How well do first-principles methods describe TmCo2Ge2 (I4/mmm)?

Lattice constant a: calculated: PBEsol 3.883 Å | expt.: 3.94 Å (powder X-ray diffraction)
Lattice constant c: calculated: PBEsol 10.08 Å | expt.: 10.01 Å (powder X-ray diffraction)